Simulation summary

According to DFT-PBE, tetragonal LaPdRuSn₂ in I4̄m2, No. 119 has a lattice constant a of 4.462 Å, a lattice constant c of 11.48 Å, a density of 8.479 g/cm³, a mean distance to the nearest neighbour of 2.808 Å and a shortest distance between two atoms of 2.641 Å.

At the PBE+D3(BJ) level, monoclinic WMo₂S₆ in Cm, No. 8 shows a lattice constant a of 12.15 Å, a lattice constant b of 3.154 Å and a lattice constant c of 9.442 Å.

At the DFT-PBE level, monoclinic ZrSiN₂O in Cc, No. 9 shows a shortest distance between two atoms of 1.640 Å.

As measured, GaN (P63mc) has a volume of 11.52 Å³/atom (diffraction). At the DFT (r2SCAN) level, NaCl-type gallium mononitride shows a volume of 9.4 Å³/atom.

According to DFT (r2SCAN), substitutional hafnium on the zirconium site (Hf_Zr) in tetragonal Co₂ZrSi₂ in I4/mmm, No. 139 (1 in every 5 substituted) has a density of states within about 0.4 eV of the Fermi level of 0.486 states/eV per atom.

According to DFT (LDA), a slab model of the (110) surface of iron mononitride (thickness ~9 Å, Ni replacing the outermost Fe atoms) has a work function of 5.15 eV.

As measured, ZrO2 (phase not stated) has an electron affinity of 2.5 eV. According to WC, the (010) surface of monoclinic zirconium(IV) oxide (t_film = 7.8 Å) has an electron affinity of 0.83 eV.

At the DFT-PBEsol level, rhombohedral Sn₃PtSe₂S₆ in R3̄m, No. 166 shows a volume of 23.4 Å³/atom.

According to DFT-PBE, Hf substituting for Sc in rock-salt ScN in Fm-3m (1 in 16) has a density of states within about 0.4 eV of the Fermi level of 0.069 states/eV per atom.

As measured, C (P63/mmc) has a work function of 4.8 eV (film, 7 layers, Kelvin probe force microscopy in ultra-high vacuum). According to HSEsol, a nanosheet of graphite (carbon) in P6₃/mmc, No. 194 (thickness 1 layer) (remark: doubtful) has a work function of 4.35 eV.

According to MACE-MPA-0+D3(BJ) (machine-learned potential), monoclinic ordered Hf₀.₅Zr₀.₅Br₄ in P2, No. 3 has a bulk modulus of 11 GPa.

According to DFT (r2SCAN), a neutral Sb-on-Mg antisite (next to 2 Ag and 10 Mg) in Mg14AgSb in P-6m2 (32-atom cell, from the pure elements) has a defect formation energy of -0.36 eV.